In2O3 (C2/m) was studied in GGA-PBEsol, where its directional harmonic mean hole mass ⟨1/m_h*⟩⁻¹ equals 1.179 m₀.
Within HSE, BaHTeI (P6_3mc) is found to have a m_e* of 0.67 m₀.
Ga6Sr4O12S (I-43m) (under biaxial strain of +1.5% in the (001) plane) was studied in GGA-PBEsol, where its strain-induced change in total energy equals 1.681 meV per atom and its average in-plane normal stress (+ tensile, − compressive) equals 1.029 GPa.
C12H12N2Te2 (P-1) was studied in HSE06+D3, where its average volume per atom equals 12 Å^3/atom. In the lab, C12H12N2Te2 (P-1) shows a volume of 11.63 Å³/atom (93 K, diffraction).
Na2SiAsP (Ima2) was studied in HSE, where its calculated band-gap energy equals 1.5 eV.
Within SevenNet-0 (machine-learned potential), AlAuLa (P-6m2) (remark: without LO-TO splitting) is found to have a highest phonon wavenumber at q = 0 (without LO–TO splitting) of 228 cm-1.
RbK3I4 (Cmmm) was studied in HSE, where its Debye temperature (elastic) equals 124.0 K.
Within PBEsol+D3(BJ), Al3B3N5Sb (Cm) is found to have a D(E) averaged from about 0.4 eV below to about 0.4 eV above E_F of 0.161 states/eV per atom.
Within TASK, Sr3Al3Si2NbO14 (P321) (remark: doubtful) is found to have a directional harmonic mean hole mass ⟨1/m_h*⟩⁻¹ of 3.008 m₀.
Within r2SCAN+rVV10, SnGe3Se3Te (Pm) is found to have a calculated band-gap energy of 0.7 eV.
Within rev-vdW-DF2, 4H-GaSe (+1.2% uniaxial strain parallel to [1-100]) is found to have a strain-induced change in total energy of 0.837 meV per atom and a uniaxial stress (+ tensile, − compressive) of 0.975 GPa.
MoZn2O4 (C2/c) (uniaxial strain ∥ [010]: +2.4%, transverse dimensions constant) was studied in r²SCAN, where its calculated E_g (direct) equals 0.852 eV.